DFT results

wurtzite-stannite Ag2HgGeS4 by r2SCAN+rVV10 => net spin moment 0.00 μ_B/atom
Ti5NiBi2 (space group I4/mcm) by LDA => ρ_calc 8.73 g/cc, density of states at the Fermi energy 1.42 per eV per atom
gamma-trilithium nitride by r2SCAN+rVV10 => average volume per atom 7.6 Å3/atom; vs lab value: Li3N (P6/mmm): volume 11.36 Å³/atom (diffraction)
PbCu2O3 (space group C2/c, #15) by r2SCAN => maximum spin polarization of the current over all directions 0.0 %, max. AM spin splitting 0.00 eV, mean altermagnetic spin-splitting energy ⟨ΔE⟩ 0.000 eV, E(lowest non-altermagnetic order) − E(lowest altermagnetic order) -12.2 meV per magnetic atom
GeBr2Cl (space group C2/m, #12) by HSE06 => theoretical direct band gap 3.99 eV
β-BaZn2As2 by HSE06 with spin-orbit coupling => Eg,dir − Eg (HSE06+SOC) 0.48 eV, spin–orbit lowering of the HSE06 gap Eg 0.06 eV
HfPtGe (space group Pnma, #62) by r2SCAN => net spin moment 0.00 μ_B/atom
vanadium(III) oxide hydroxide (space group Pmn2_1, #31) by r2SCAN => largest local moment 1.54 μ_B, saturation magnetization 0.71 T, magnitude of the spin polarization at the Fermi level 100 %, E(lowest non-FM order) − E(FM) 18 meV per magnetic atom
KIF4 (space group P4/mmm) by PBE0 => theoretical direct band gap 4.62 eV, ρ_calc 3.04 g/cc, energy above the lowest-energy combination of other phases 28 meV per atom
ZrTaIr2 (space group Cmcm, #63) by PBE => average volume per atom 17.8 Å3/atom
lutetium oxide bromide (space group R-3m, #166) by HSE06 => theoretical direct band gap 5.17 eV
Hf2ZrNi9 (space group P4/mmm, #123) by r2SCAN => net spin moment 0.00 μ_B/atom
Th2Ni3S2 (space group Cmcm, #63) by r2SCAN => heat of formation -1.00 eV/atom
MnMoTeO6 (space group P2_12_12, #18) by r2SCAN+U+rVV10 => theoretical direct band gap 2.46 eV
LaSc2Al6 (space group I4_1/amd, #141) by PBE => G 48 GPa, E 119 GPa
K3Mg2PCl4 (space group R-3m) by r2SCAN+rVV10 => average volume per atom 27.3 Å3/atom